First-principles data

DFT (PBEsol) predicts that Y2CuZn4Ga3 [P-4m2] (-2% biaxial strain in the (100) plane) has an atomic volume of 16.8 Å³/atom.
Measurements on C28H32CdO9 (C2) find a volume of 9.73 Å³/atom (295 K, diffraction). HSE06+D3 gives C28H32CdO9 [C2] an atomic volume of 9.2 Å³/atom.
PET-OMat-S (machine-learned potential) gives LiCaBi [P63/mmc] an atomic volume of 26.5 Å³/atom.
r2SCAN meta-GGA gives CuAlF4 [P-43m] (P = 2 GPa) an atomic volume of 13.2 Å³/atom.
MACE-MPA-0+D3(BJ) (machine-learned potential) gives Bi2RuTiO6 [R-3m] (P = 1.5 GPa) an atomic volume of 12.6 Å³/atom.
PET-OMAD-S (machine-learned potential) gives CaPdSn4 [Cmcm] an atomic volume of 24.2 Å³/atom.
HSE06 hybrid DFT gives CsRbMgI4 [Cmcm] an atomic volume of 45.9 Å³/atom.
r2SCAN meta-GGA gives Au6InSb [Pmm2] an atomic volume of 18.9 Å³/atom.
MACE-MPA-0 (machine-learned potential) predicts that Ni3PdTe8 [C2/m] has an atomic volume of 24.0 Å³/atom.
DFT (PBEsol) predicts that Ti4Ag3 [I4/mmm] has an atomic volume of 16.6 Å³/atom.
Experimentally, unstrained Sc2Te3 (Fddd) has a volume of 29.41 Å³/atom (298 K, diffraction). HSE06 hybrid DFT gives Sc2Te3 [Fddd] (+0.5% (100) biaxial strain) an atomic volume of 30.3 Å³/atom.
HSEsol gives SrHfO3 [P63mc] (P = 15 GPa) an atomic volume of 13.3 Å³/atom.